Within r2SCAN+rVV10, Ge1 O7 Si1 Sn1 Ti1 (P1, No. 1) (remark: doubtful) is found to have an average electron effective mass of 3.62 mₑ. Mo1 N1 Ta1 (P4/nmm, No. 129) was studied in PET-OMAD-S (machine-learned potential), where its ΔE$_{f}$ equals -0.92 eV atom⁻¹. Within optB88-vdW, Ga1 Ta1 V1 (Imma, No. 74) is found to have a density of electronic states g(E) within roughly 0.2 eV on either side of the Fermi level of 0.742 states/eV per atom. Ag2 Cl6 Sn1 (R$\bar{3}$, No. 148) was studied in r2SCAN (remark: doubtful: two programs disagree under PBEsol), where its ρ$_{calc}$ equals 3.902 g/cm3 and its c equals 17.84 Å. S2 Se2 Te1 Ti1 (P$\bar{1}$, No. 2) was studied in rVV10, where its G$_{VRH}$ equals 22.21 GPa, its VRH Young's modulus equals 55.18 GPa and its Poisson's ratio ν$_{H}$ in the Hill approximation equals 0.242. Within MACE-MPA-0 (machine-learned potential), In4 Pt3 (R$\bar{3}$m, No. 166) is found to have a V/N of 20.0 Å³ per atom. K1 Na2 P1 (Fm$\bar{3}$m, No. 225) was studied in PET-OMat-S (machine-learned potential) (remark: without LO-TO splitting), where its highest Γ-point phonon frequency equals 161 cm⁻¹. Within mTASK, Cu1 Hf2 Pd1 (Fm$\bar{3}$m, No. 225) is found to have a density of electronic states g(E) within roughly 0.2 eV on either side of the Fermi level of 0.837 states/eV per atom and a Fermi velocity averaged over the Fermi surface of 4.413 10⁵ m/s. Ga2 Hf1 Mg1 O6 (R3, No. 146) was studied in r2SCAN+D3(BJ), where its V/N equals 10.4 Å³ per atom. Mn3 V2 (I4/mmm, No. 139) was studied in RPA@r2SCAN, where its ΔE$_{f}$ equals -0.17 eV atom⁻¹. RbAgH2I4 (I222) was studied in PBEsol, where its lowest optical-branch frequency at the BZ center (negative for an imaginary mode) equals 17.97 cm⁻¹, its one-third of the trace of the high-frequency dielectric tensor equals 4.230 and its static refractive index n(0) averaged over directions equals 2.057. Within BLYP, Bi2 Na2 O2 S1 Se1 (P4mm, No. 99) (uniaxially strained by +1.5% along [001]) is found to have an energy relative to the unstrained structure of 0.887 meV/atom and a uniaxial tensile stress (negative in compression) of 1.038 GPa. Ca1 O1 S3 Sr3 (Amm2, No. 38) was studied in r2SCAN, where its average electron effective mass equals 0.55 mₑ. Ti4RhPd (P4/mmm) was studied in mBEEF, where its density of electronic states g(E) within roughly 0.2 eV on either side of the Fermi level equals 0.596 states/eV per atom. YOI (R-3m) was studied in rVV10, where its highest phonon frequency at q = 0 for the cell used in the calculation equals 478.8 cm⁻¹. Within rev-vdW-DF2, chalcopyrite silver gallium telluride is found to have a ΔE$_{f}$ of -0.22 eV atom⁻¹. Experimentally, it has a formation enthalpy of -0.3633 eV/atom. As1 Cs1 K1 Li4 P1 (Pmm2, No. 25) was studied in r2SCAN, where its lowest optical-branch frequency at the BZ center (negative for an imaginary mode) equals 48.86 cm⁻¹. Within PBEsol, Bi1 La1 Na2 S1 Se3 (Pm, No. 6) is found to have a ΔE$_{f}$ of -1.24 eV atom⁻¹. Mg1 O4 (P2/m, No. 10) was studied in r2SCAN+D3(BJ), where its ΔE$_{f}$ equals -0.76 eV atom⁻¹. B4 V3 (Immm, No. 71) (fixed Mo$_{3}$B$_{4}$ cell) was studied in vdW-DF-cx, where its density of electronic states g(E) within roughly 0.2 eV on either side of the Fermi level equals 0.494 states/eV per atom. Within r2SCAN, Al1 Si1 Zn3 (P6$_{3}$mc, No. 186) is found to have a ρ$_{calc}$ of 5.618 g/cm3, an average nearest-neighbor distance of 2.702 Å, an a-axis lattice constant of 2.809 Å, a c of 21.73 Å and a mean Si-site bond distance (CN = 12) of 2.752 Å. Within PBEsol, Hf2V3Pt (R-3m) (-1.5% uniaxial strain along [0001]) is found to have a density of electronic states g(E) within roughly 0.2 eV on either side of the Fermi level of 0.830 states/eV per atom, an energy relative to the unstrained structure of 2.811 meV/atom and a uniaxial tensile stress (negative in compression) of -3.575 GPa. Within HSE06, Cr3Si-type Nb$_{3}$Rh (ε$_{biax}$ = -1% in the (111) plane) is found to have a V/N of 16.7 Å³ per atom. In the lab, unstrained Nb3Rh (Pm-3n) shows a volume of 16.73 Å³/atom (diffraction). body-centered cubic potassium metal (ε$_{biax}$ = +2% in the (001) plane, all other strains zero) was studied in LDA, where its density of electronic states g(E) within roughly 0.2 eV on either side of the Fermi level equals 0.666 states/eV per atom, its Fermi velocity averaged over the Fermi surface equals 8.733 10⁵ m/s, its direction-averaged Drude plasma frequency equals 4.662 eV, its ab-plane unscreened plasma frequency equals 4.661 eV, its unscreened plasma frequency along c equals 4.665 eV and its direction-averaged ρλ equals 19.62 10⁻¹⁶ Ω m². Experiment gives unstrained K (Im-3m) a plasma energy of 3.94 eV (from optical plasma edge, core polarisation neglected) and a plasma energy of 3.9 eV. Experiment gives unstrained K (bcc, Im-3m) a plasma energy of 3.72 eV (optical). Al2 N3 Sc1 (Imm2, No. 44) was studied in r2SCAN, where its V/N equals 11.7 Å³ per atom. Cu2 Mg1 Se1 Si1 Te3 (Cm, No. 8) was studied in PBEsol, where its lowest optical-branch frequency at the BZ center (negative for an imaginary mode) equals 44.65 cm⁻¹. Rb1 Sc1 Te2 (R$\bar{3}$m, No. 166) (uniaxially strained by -1% along [1$\bar{1}$00]) was studied in r2SCAN (remark: without LO-TO splitting), where its highest Γ-point phonon frequency equals 237 cm⁻¹. Within r2SCAN, Cs2 I5 Li3 (C2/m, No. 12) (at 8 GPa) is found to have a lowest optical-branch frequency at the BZ center (negative for an imaginary mode) of 47.47 cm⁻¹, a one-third of the trace of the high-frequency dielectric tensor of 3.857 and a static refractive index n(0) averaged over directions of 1.964. Within SevenNet-0 (machine-learned potential), Ag2 O2 S1 (Fdd2, No. 43) is found to have a V/N of 16.9 Å³ per atom. Cd3 Mg2 S5 (R3m, No. 160) (ε$_{biax}$ = +0.75% in the (0001) plane) was studied in r2SCAN, where its energy relative to the unstrained structure equals 0.880 meV/atom and its direction-averaged in-plane stress σ$_{ip}$ (positive for tension) equals 0.768 GPa. cesium orthovanadate (I$\bar{4}$2m, No. 121) was studied in r2SCANh, where its calculated lowest direct band-gap energy E$_{dir}$ equals 4.509 eV. Within LDA, Al3 Rh1 S6 (R$\bar{3}$, No. 148) is found to have an incompressibility of 86 GPa.